We ran PET-OMat-S (machine-learned potential) on CrB2 (P63/mmc) (at 8 GPa) and found that its V/N is 7.6 Å³/atom. When CrB2 (P6/mmm) at ambient pressure is measured, the volume is 7.82 Å³/atom (diffraction). We ran LDA on ZrSnGeSi3N8 (R3m, No. 160) (+1.2% axial strain in the [0001] direction) and found that its computed band gap E_g is 0.87 eV. We ran PET-OMAD-S (machine-learned potential) on scheelite-type zirconium orthosilicate (under biaxial strain of +1% in the (100) plane) and found that its V/N is 9.9 Å³/atom. As measured, unstrained ZrSiO4 (I41/a) has a volume of 10.09 Å³/atom (diffraction). When LiNbO3-type magnesium metastannate (-3% [0001] uniaxial strain, lateral dimensions fixed) is calculated with rigid-ion Morse (force field), the lowest zone-center optical phonon frequency (negative if imaginary) is 198.6 cm⁻¹. We ran SevenNet-l3i5 (machine-learned potential) on Cs2LiScCl6 (R-3m, No. 166) and found that its enthalpy of formation is -2.11 eV atom⁻¹. We ran PW91 on CsGaOS (Pmm2) (remark: doubtful: the gap is so narrow that the bands may be crossed or inverted) and found that its computed lowest direct bandgap is 0.374 eV. We ran PBEsol on In3PAs2 (P3m1, No. 156) and found that its enthalpy of formation is -0.19 eV atom⁻¹. When W3VO8 (C2/m, No. 12) is calculated with PBEsol, the computed band gap E_g is 0.00 eV.